IrCu3 (space group P63/mmc), neutral carbon interstitial defect (C_i), 24-atom cell, Cu-rich by GGA-PBEsol -> formation energy 0.7 eV
ordered In0.75Al0.25P0.25As0.75 (space group Pmm2), gallium replacing aluminum (Ga_Al), 1 in 4 by PBEsol+D3(BJ) -> theoretical width of the largest electronic gap close to E_F 0.246 eV, theoretical E_gap (HOMO-LUMO) 0.246 eV
(110)-oriented Mo4Cr surface (space group I4/m), 9.7 Å film by r²SCAN -> average nearest-neighbor distance ⟨d_NN⟩ 2.549 Å, distance between the top and bottom atomic planes of the slab 8.273 Å, shortest nearest-neighbor distance 2.415 Å
Ti2NbSb (space group P4/mmm) by GGA-PBEsol (remark: without LO-TO splitting) -> highest optical phonon frequency at Γ 257 cm-1
PbHfO3 (space group Ima2) by SevenNet-l3i5 (machine-learned potential) -> average volume per atom 16 A^3/atom; vs measured: PbHfO3 (Pbam): volume = 14.10 Å³/atom (100 K, diffraction)
tetragonal Cr2B by r²SCAN-L -> D(E) averaged from about 0.4 eV below to about 0.4 eV above E_F 0.826 states/eV per atom
Ca6YSe8 (space group I4/mmm) by mBEEF -> D(E) averaged from about 0.4 eV below to about 0.4 eV above E_F 0.422 states/eV per atom
ordered Sn0.5Ge0.5Se0.125Te0.875 (space group P1), neutral tin vacancy (V_Sn) (site 1 of 4), 32-atom cell, from the pure elements by HSE (remark: doubtful: it includes the strain energy of another functional's geometry) -> formation energy 0.9 eV
ordered Ga0.4Al0.6P0.6Sb0.4 (space group Cm) by r²SCAN -> lattice parameter a 13.46 Å, lattice constant b 4.056 Å, lattice constant c 9.937 Å
Hf3W3C4Si2 (space group P3m1), neutral tungsten-on-hafnium antisite (W_Hf) (site 2 of 3), 48-atom cell by GGA-PBEsol (remark: doubtful: the cells may differ in a second way, such as a distortion that only some of them made, so their differences needn't come from the stated change) -> D(E) averaged from about 0.4 eV below to about 0.4 eV above E_F 0.396 states/eV per atom
AgGa6Sn (space group P4/mmm), gold replacing silver (Au_Ag), 1 in 4 by r²SCAN+SOC -> D(E) averaged from about 0.4 eV below to about 0.4 eV above E_F 0.348 states/eV per atom
Zn6Te5S (space group P31m) by DFT-LDA (remark: doubtful: it includes the strain energy of another functional's geometry) -> energy relative to the composition-weighted average of ZnTe and ZnS in their P63mc forms 18.90 meV atom⁻¹
VWCr2 (space group P4/mmm), Hf substituting for W, 1 in 8 by TASK (remark: doubtful: the average over energy may be far from the value at the Fermi level itself, and can even change the other way) -> D(E) averaged from about 0.4 eV below to about 0.4 eV above E_F 0.647 states/eV per atom
Sr4BiSbO (space group Cmcm) by M06-SX -> theoretical bandgap 1.5 eV
SrHfO3 (space group R-3c), neutral Hf vacancy, 30-atom cell by r²SCAN -> cell spin magnetic moment 4 μB
(010)-oriented UFeSi surface (space group Pnma), 5.8 Å film by DFT-LDA (remark: doubtful: it includes the strain energy of another functional's geometry) -> surface energy per unit area 2.2 J/m²
ZrP2O6F2 (space group P-3m1) by HSE06+D3 -> lattice parameter a 5.443 Å, lattice constant c 6.010 Å, density ρ 3.092 g cm⁻³, average nearest-neighbor distance ⟨d_NN⟩ 1.560 Å, mean interlayer d-spacing 6.010 Å
alpha-Sr2VO4 (space group I4/mmm), (001) surface, 12.6 Å film by r²SCAN -> theoretical bandgap 0.0 eV; vs measured: Sr2VO4 (I4/mmm): band gap = 0.2 eV (film, optical conductivity)
Nb2BGe (space group P63/mmc), neutral Nb vacancy, 32-atom cell, from the pure elements by PET-OMAD-S (machine-learned potential) -> formation energy 4.8 eV
Fe3B2 (space group P4/mbm), (101) surface, 3.8 Å film by r²SCAN -> D(E) averaged from about 0.2 eV below to about 0.2 eV above E_F 0.381 states/eV per atom, spin polarisation near the Fermi level -18.31 %, largest atomic spin magnetic moment 2.881 μB
IrCo2Al, (110) film, about 7 Å thick, with Ga for the outermost Al by PBEsol+DMFT -> largest local d moment surviving at long times in the paramagnet 0.523 μB, maximum instantaneous local moment of a d shell 1.524 μB, mass enhancement factor 1.547
Zr5Sn3P (space group P63/mcm), lead replacing tin (Pb_Sn), 1 in 12 by GGA-PBEsol -> substitutional energy 0.8 eV
Ag2CdSnS2Se2 (space group C2) by HSE -> theoretical width of the largest electronic gap close to E_F 1.046 eV, theoretical E_gap (HOMO-LUMO) 1.046 eV
Pt12InSn3 (space group P4/mmm), aluminum replacing platinum (Al_Pt) (site 1 of 5), 1 in 24 by GGA-PBEsol -> substitutional energy -0.7 eV
Rh2Co3Ni (space group P3m1) by r²SCAN -> magnetization M 1.3 μB per atom
Sr3Zn3Si2Ge (space group R32) by GGA-PBEsol -> D(E) averaged from about 0.4 eV below to about 0.4 eV above E_F 0.371 states/eV per atom, Hill shear modulus 38.86 GPa, E_Hill 94.05 GPa, maximum zone-centre phonon frequency ω_max of the modelled cell 316.6 cm-1, energy relative to the composition-weighted average of SrZnSi and SrZnGe in their P-6m2 forms -0.184 meV atom⁻¹, Poisson's ratio (Voigt–Reuss–Hill average) 0.210
zinc-blende CdS by r²SCAN -> lattice parameter a 5.883 Å; vs measured: a = 5.82 Å (zincblende, synthetic)
Cs4HClBr2 (space group P2/m), tellurium replacing chlorine (Te_Cl), 1 in 4 by r²SCAN+D4 (remark: doubtful: it includes the strain energy of another functional's geometry) -> substitutional energy 3.7 eV
La4YSe5 (space group I4/mmm) by GGA-PBEsol -> D(E) averaged from about 0.2 eV below to about 0.2 eV above E_F 0.606 states/eV per atom, Hill shear modulus 35.45 GPa, E_Hill 92.48 GPa, elastic constant C11 125.8 GPa, elastic constant C12 91.82 GPa, elastic constant C13 18.96 GPa
MnCoNi6 (space group C2/m), neutral cobalt vacancy (V_Co), 32-atom cell by HSE -> D(E) averaged from about 0.4 eV below to about 0.4 eV above E_F 0.289 states/eV per atom, spin polarisation near the Fermi level -24.67 %, largest atomic spin magnetic moment 3.932 μB
BaTeO4 (space group P21/c), hydrogen replacing oxygen (H_O) (site 3 of 4), 1 in 32 by GGA-PBEsol -> cell spin magnetic moment 1 μB, largest atomic spin magnetic moment 0.171 μB
Rb2Mn3Se4 (space group Ibam), neutral native manganese interstitial (Mn_i), 36-atom cell by HSE (remark: not the ground state) -> theoretical width of the largest electronic gap close to E_F 1.344 eV, theoretical E_gap (HOMO-LUMO) 0.141 eV, cell spin magnetic moment 63 μB, largest atomic spin magnetic moment 4.574 μB